At the r²SCAN level, HfZr4Cu [P4/mmm] shows a resistivity ρ at 300 K of 70.0 μΩ·cm.
According to rVV10, TiSnS2Se2 [Pm] (at 6 GPa) (remark: without LO-TO splitting) has a highest phonon wavenumber at q = 0 (without LO–TO splitting) of 326 cm-1.
According to SG4, CaMgZn2Cd [I-4m2] has an electronic density of states near the Fermi level (within about 0.2 eV) of 0.500 states/eV per atom.
According to HSE12s, beta-Sn [I41/amd] has a volume of 27.3 Å³/atom. When it is measured, the volume is 27.05 Å³/atom (diffraction).
At the r²SCAN level, ScNi4Ga [Cmmm] shows an electronic density of states near the Fermi level (within about 0.2 eV) of 0.585 states/eV per atom, a directionally averaged bare plasma frequency of 3.899 eV and an orientationally averaged ρλ figure of merit of 13.34 10⁻¹⁶ Ω m².
At the GGA-PBEsol level, Nb2MoO8 [P1] (+0.8% biaxial strain in the (001) plane) shows a theoretical energy gap of 1.94 eV.
According to LDA, L12 TaRh3 [Pm-3m] (-2.4% uniaxial strain along [110]) (remark: without LO-TO splitting) has a highest phonon wavenumber at q = 0 (without LO–TO splitting) of 260 cm-1.
At the LDA level, Ta2V3Cu [R-3m] shows an electronic density of states near the Fermi level (within about 0.2 eV) of 1.181 states/eV per atom.